First-principles data

LuZrSb (space group I4/mmm) by DFT-PBE -> lattice constant a 4.248 Å, lattice constant c 16.24 Å, density 8.791 g/cm³, mean distance to the nearest neighbour 3.046 Å, shortest distance between two atoms 3.004 Å; vs observed: a = 4.178 Å (powder X-ray diffraction)
Ga2PSb (space group P-4m2) by DFT-PBEsol -> lattice constant a 4.075 Å, lattice constant c 5.795 Å, density 5.043 g/cm³, mean distance to the nearest neighbour 2.458 Å, mean distance from Ga to its 4 nearest neighbours 2.503 Å